| crystal | space group | case | method | average volume per atom [Å³/atom] | expt. |
|---|---|---|---|---|---|
| HgTe | F-43m | at 2 GPa | SCAN | 32.6 | HgTe (F-43m) at ambient pressure: volume 33.50 Å³/atom (diffraction) |